compound	symmetry	expt.	theory	result
1T-palladium disulfide	P-3m1, trigonal	PdS2 (Pbca): volume = 18.99 Å³/atom (diffraction)	r2SCAN+rVV10	volume 17.5 Å³/atom
FrRbK2OBr2	I4mm	-	r2SCAN+D3(BJ)-ATM	computed smallest direct gap 1.364 eV